[PBE] L12 FePd3: elastic stiffness constant C12 = 141.0 GPa, elastic stiffness constant C44 = 92.07 GPa, maximum site-projected spin moment = 3.350 μ_B, Poisson's ratio νH in the Hill approximation = 0.324, vL (polycrystal) = 4.945 km/s, transverse sound velocity vt of the polycrystalline aggregate = 2.521 km/s; vs lab value: C44 = 90 GPa (L12 ordered (Cu3Au type), 80 K), ordered moment = 2.73 μB (ordered AuCu3 type, for Fe)
[r2SCAN] Y2PF3 [Cmmm, no. 65], at 6 GPa: unit cell dimension a = 7.830 Å, unit-cell parameter b = 8.457 Å, lattice parameter c = 3.984 Å, ρ = 3.346 g cm⁻³, average nearest-neighbor distance = 2.217 Å, d_min(F–first shell) = 2.123 Å
[PBE] 4H-SiC, +1% uniaxial strain along [0001]: calculated minimum direct band gap = 3.308 eV; vs lab value: unstrained SiC (cubic, F-43m): smallest direct gap = 6.0 eV (300 K)
[HSE06@PBE] ordered ZnSe0.5Te0.5 [R3m, no. 160], -3% biaxial strain in the (0001) plane: calculated band gap = 1.22 eV; vs lab value: unstrained ZnSe0.5Te0.5 (alloy, F-43m): band gap = 2.3 eV
[PBE] Ni2FeCrP2 [P-62m, no. 189], +3% biaxial strain in the (0001) plane: unit cell dimension a = 5.991 Å, lattice parameter c = 6.741 Å, ρ = 6.827 g cm⁻³, average nearest-neighbor distance = 2.308 Å, d_min(Cr–first shell) = 2.410 Å, maximum distance from Cr to its first-shell neighbors = 2.719 Å
[PBE] W2ZrN3 [I4/mmm, no. 139]: formation energy per atom = -0.39 eV atom⁻¹
[PBE+D3(BJ)] PbSiN2 [P3m1, no. 156], -0.5% biaxial strain in the (0001) plane (remark: doubtful): electron effective mass m* = 0.59 m₀
[PET-OMat-S (machine-learned potential)] CuNi4Co3 [P4mm, no. 99]: elastic stiffness constant C44 = 124.2 GPa